DFT-PBE gives tetragonal PdO (space group P42/mmc) a volume of 13.0 A^3/atom. Measurements on it find a volume of 12.23 Å³/atom (diffraction). DFT (r2SCAN) predicts that TiNbCo6 (space group No. 187) has a C33 of 476.3 GPa, a C44 of 113.2 GPa, a νH of 0.284, an isotropic aggregate VP of 6.779 km s⁻¹, a polycrystalline transverse sound velocity of 3.722 km s⁻¹ and a ΘD (elastic) of 548.3 K. DFT-PBEsol gives delafossite CuRhO2 (space group No. 166) (ε_biax = +0.8% in the (0001) plane) an E_strain of 0.677 meV/atom and a mean biaxial stress (tension positive) of 1.598 GPa. PET-OMAD-S (machine-learned potential) predicts that Nb3In (space group No. 225) has a volume of 18.3 A^3/atom. Measurements on Nb3In (Pm-3n) find a volume of 18.64 Å³/atom (diffraction). DFT-PBEsol gives TiCu (space group P3m1) a softest optical mode frequency at q = 0 (negative if unstable) of 83.79 cm^-1. DFT-PBE gives rock-salt SrO (space group Fm-3m) (at 12 GPa) a volume of 15.7 A^3/atom. In experiments on SrO (Fm-3m) at ambient pressure, the volume is 17.18 Å³/atom (diffraction). DFT-PBEsol predicts that BeZnSe2 (space group No. 160) (ε_biax = +1.5% in the (0001) plane) has a C33 of 137.4 GPa, a C44 of 33.85 GPa, an E_strain of 3.522 meV/atom, a mean biaxial stress (tension positive) of 2.087 GPa, a νH of 0.265 and an isotropic aggregate VP of 4.859 km s⁻¹. DFT-PBEsol predicts that LuRh3B (space group No. 221) has a volume of 14.0 A^3/atom. In the lab, LuRh3B (Pm-3m) shows a volume of 14.16 Å³/atom (diffraction).